Sn2PtS4Se2 [C2/m], +1% biaxial strain in the (100) plane
functional: r²SCAN+D3(BJ)
atomic volume: 22.9 Å3/atom

LuK3BrCl5 [P1]
functional: HISS
atomic volume: 33.1 Å3/atom

In3AlZn2Ta6 [I4mm]
functional: optB88-vdW
atomic volume: 18.0 Å3/atom

CdMgTe2 [P-4m2], (001) biaxial strain, ε = +2.4%
functional: DFT-r2SCAN
atomic volume: 34.9 Å3/atom

ZnPbNa2F6 [Fm-3m]
functional: optB88-vdW
atomic volume: 17.2 Å3/atom

Cu2TiPt [Cmmm]
functional: EAM (force field)
remark: doubtful: it relaxed to a cell whose proportions differ from the given one's by over 8%
atomic volume: 13.5 Å3/atom

ThSi2-type yttrium disilicide [I4_1/amd], +1.5% [100] uniaxial strain
functional: DFT-r2SCAN
atomic volume: 19.3 Å3/atom
measured: unstrained YSi2 (P6/mmm): volume = 17.53 Å³/atom (diffraction)

In2Sc3N5 [Immm]
functional: DFT-PBEsol
atomic volume: 11.7 Å3/atom

SnF2Cl2 [P2/c], at 4.5 GPa
functional: r²SCAN+rVV10
atomic volume: 17.6 Å3/atom

NiTiSi4 [P4/mmm]
functional: DFT-PBEsol
atomic volume: 14.4 Å3/atom

SnCoLa2 [R3m], (11-20) biaxial strain, ε = +0.8%
functional: DFT-PBEsol
atomic volume: 24.1 Å3/atom

CdMg3SeTe3 [R3m], at 2 GPa
functional: PET-OMAD-S (machine-learned potential)
atomic volume: 30.4 Å3/atom